DFT results

When Bi₂Mn₂Sr (No. 139) (pressurized to 0.5 GPa) is calculated with HSE, the net magnetic moment μ is 0.00 μB per atom.
When vanadium monoselenide (VSe) (No. 194) (ε = +2% along [0001], all other strain components zero) is calculated with r²SCAN-L (remark: not the ground state), the net magnetic moment μ is 1.46 μB per atom.
We ran DFT-LDA on GaMnGe (No. 129) (applied [110]–[001] shear of +0.75%) and found that its net magnetic moment μ is 0.67 μB per atom. In the lab, unstrained GaMnGe (P4/nmm) shows a net moment of 0.553 μB/atom (at 4.2 K, from the saturation magnetisation).
When FeMn₂CrTi₂ (No. 12) (in the Zr₂CrMn₂Fe lattice) is calculated with EV93 (remark: doubtful), the net magnetic moment μ is 0.57 μB per atom.
We ran r²SCAN+D4 on CuSrLiF₆ (No. 149) (ε = +2.25% along [11̄00], all other strain components zero) and found that its net magnetic moment μ is 0.22 μB per atom.
We ran PBEsol+SOC on Au₅Mn (No. 189) and found that its net magnetic moment μ is 0.72 μB per atom.
When Cu2Sb-type manganese aluminum germanide (+2% biaxial strain parallel to (110)) is calculated with r²SCAN, the net magnetic moment μ is 0.83 μB per atom. In the lab, unstrained MnAlGe (Cu2Sb type, P4/nmm) shows a saturation moment per atom of 0.567 μB.
We ran PBEsol+SOC on Cu₁₀PtCo (No. 12) and found that its net magnetic moment μ is 0.10 μB per atom.
We ran DFT-LDA on Zn₃MnTe₄ (No. 111) (ε_biax = +1.6% in the (110) plane, all other strains zero) and found that its net magnetic moment μ is 0.00 μB per atom.
When Fe2CoIr6 (P-31m) is calculated with PBEsol+SOC, the net magnetic moment μ is 0.71 μB per atom.
When RuSc₂PbO₆ (No. 146) (+1% biaxial strain parallel to (0001)) is calculated with r²SCAN, the net magnetic moment μ is 0.20 μB per atom.
When titanium tritelluride (TiTe₃) (No. 123) is calculated with GGA-PBEsol, the net magnetic moment μ is 0.48 μB per atom.
When AgTiCl₆ (No. 2) is calculated with GGA-PBEsol, the net magnetic moment μ is 0.12 μB per atom.
When ReTiSeTe₃ (No. 156) is calculated with HSE (remark: doubtful), the net magnetic moment μ is 0.02 μB per atom.
We ran PBEsol+SOC on AlCoIrZr (No. 216) and found that its net magnetic moment μ is 0.25 μB per atom.
We ran GGA-PBEsol on In₆Pt₂CeLa (No. 38) and found that its net magnetic moment μ is 0.07 μB per atom.
We ran DFT-LDA on Cu₃Co (No. 166) and found that its net magnetic moment μ is 0.34 μB per atom.
We ran HSE on trimanganese silicide (Mn₃Si) (No. 223) and found that its net magnetic moment μ is 3.00 μB per atom.
When GdIr2Si2 (I4/mmm) is calculated with DFT-LDA, the net magnetic moment μ is 0.00 μB per atom.
When Au₅Cr (No. 65) is calculated with r²SCAN+rVV10, the net magnetic moment μ is 0.00 μB per atom.
We ran r²SCAN+rVV10 on NiRuNb₂ (No. 123) (in the W₂RuNi lattice) and found that its net magnetic moment μ is 0.00 μB per atom.
We ran GGA-PBEsol on stannite SnCoAg₂S₄ (remark: not the ground state) and found that its net magnetic moment μ is 0.36 μB per atom.
We ran HSE on paramontroseite vanadium dioxide (applied [001]–[100] shear of +3.6%) and found that its net magnetic moment μ is 0.33 μB per atom.
When CrCoCu₂O₄ (No. 12) (+2.4% biaxial strain parallel to (001)) is calculated with PBEsol+SOC, the net magnetic moment μ is 0.00 μB per atom.